| formula | space group | system | theory | remark | result | measured |
|---|---|---|---|---|---|---|
| tetragonal NiAg2Al3 | P4/mmm | (001)-plane biaxial strain: +1.5%, cell clamped out of plane | GGA-PBEsol | - | density of states within about 0.2 eV of the Fermi level 0.251 states/eV per atom; energy relative to the unstrained cell 5.780 meV/atom; mean in-plane stress, positive in tension 3.885 GPa | - |
| tetragonal La2HgSnO6 | P4/mmm | - | GGA-PBE | doubtful | density of states within about 0.2 eV of the Fermi level 0.378 states/eV per atom | - |
| monoclinic RhCu2Al6 | C2/m | under uniaxial strain of +2% in the [100] direction, other dimensions fixed | GGA-PBE | doubtful | density of states within about 0.2 eV of the Fermi level 0.277 states/eV per atom | - |
| ScTaGa2As2 | F222 | +1.5% biaxial strain in the (100) plane | rSCAN | - | density of states within about 0.2 eV of the Fermi level 0.383 states/eV per atom | - |
| trigonal PbHg2SSe2 | P-3m1 | - | GGA-PBE | - | density of states within about 0.2 eV of the Fermi level 0.165 states/eV per atom; shear modulus (Hill average) 16.12 GPa; Young's modulus (Hill average) 44.09 GPa; elastic constant C11 78.38 GPa; elastic constant C12 45.51 GPa; elastic constant C13 42.58 GPa | - |
| orthorhombic Fe3Co2Ni | Cmmm | - | GGA-PBE | - | density of states within about 0.2 eV of the Fermi level 0.993 states/eV per atom; spin polarisation near the Fermi level -72.65 %; largest spin moment on one atom 2.751 μB | - |
| rhombohedral LiMoSO | R3m | - | GGA-PBEsol | - | density of states within about 0.2 eV of the Fermi level 0.369 states/eV per atom; mean Fermi velocity 4.743 10⁵ m/s | - |
| VMoS2Te2 | P-6m2 | on the lattice of WMoS2Te2 | DFT-LDA | - | density of states within about 0.2 eV of the Fermi level 0.690 states/eV per atom; largest spin moment on one atom 0.000 μB | - |
| trigonal Nb2N | P-31m | lattice fixed to that of V2N | r²SCAN | - | density of states within about 0.2 eV of the Fermi level 0.275 states/eV per atom | - |
| CuPt-ordered In2AsSb | - | -0.5% biaxial strain parallel to (10-10) | GGA-PBEsol | doubtful | density of states within about 0.2 eV of the Fermi level 0.035 states/eV per atom | - |
| tetragonal Ga2S2Te | I4/mmm | - | LAK | - | density of states within about 0.2 eV of the Fermi level 0.662 states/eV per atom | - |
| Fe2IrNi5 | I4/mmm | at 16 GPa | revTPSS | - | density of states within about 0.2 eV of the Fermi level 0.786 states/eV per atom; spin polarisation near the Fermi level -33.43 %; largest spin moment on one atom 2.853 μB | - |
| hexagonal Ag2Hg | P6_3/mmc | - | DFT-LDA | - | density of states within about 0.2 eV of the Fermi level 0.312 states/eV per atom | - |
| monoclinic CaHfPd4P4 | C2/m | [010] axis strained uniaxially by +2% | r²SCAN | - | density of states within about 0.2 eV of the Fermi level 0.301 states/eV per atom | - |
| TiWRu2 | P4/mmm | - | GGA-PBE | - | density of states within about 0.2 eV of the Fermi level 0.723 states/eV per atom; mean Fermi velocity 4.494 10⁵ m/s | - |
| hexagonal Ti2CS | P6_3/mmc | under an applied pressure of 8 GPa | GGA-PBE | - | density of states within about 0.2 eV of the Fermi level 0.249 states/eV per atom | - |
| orthorhombic WS3 | Imma | - | GGA-PBEsol | - | density of states within about 0.2 eV of the Fermi level 0.549 states/eV per atom | - |
| Co | Fm-3m | - | SCAN | - | density of states within about 0.2 eV of the Fermi level 0.592 states/eV per atom; mean Fermi velocity 5.469 10⁵ m/s; spin polarisation near the Fermi level -56.69 %; largest spin moment on one atom 1.847 μB | Co (cubic close-packed (fcc), nanocrystalline, Fm-3m): ordered moment = 1.8 μB (film, 21.6 nm, for Co, 300 K, SQUID magnetometry) |
| orthorhombic MnCoPtPd | Pmmm | lattice fixed to that of MnCoPtNi | DFT-LDA | - | density of states within about 0.2 eV of the Fermi level 1.197 states/eV per atom; mean Fermi velocity 2.770 10⁵ m/s; spin polarisation near the Fermi level 22.94 %; largest spin moment on one atom 3.086 μB | - |
| cubic Ba3PbO | Pm-3m | lattice fixed to that of Sr3PbO | r²SCAN | - | density of states within about 0.2 eV of the Fermi level 0.105 states/eV per atom | - |
| AuCu3-type ScPd3 | - | - | DFT-LDA | - | density of states within about 0.2 eV of the Fermi level 0.662 states/eV per atom; mean Fermi velocity 3.617 10⁵ m/s | - |
| hexagonal TaNbN2 | P-6m2 | -3.6% biaxial strain parallel to (0001) | r²SCAN | - | density of states within about 0.2 eV of the Fermi level 0.040 states/eV per atom | - |
| trigonal PdNiCo2Sn4 | P-3m1 | - | GGA-PBEsol | - | density of states within about 0.2 eV of the Fermi level 0.600 states/eV per atom | - |
| tetragonal MoRuN | I-4m2 | - | GGA-PBE | - | density of states within about 0.2 eV of the Fermi level 0.817 states/eV per atom | - |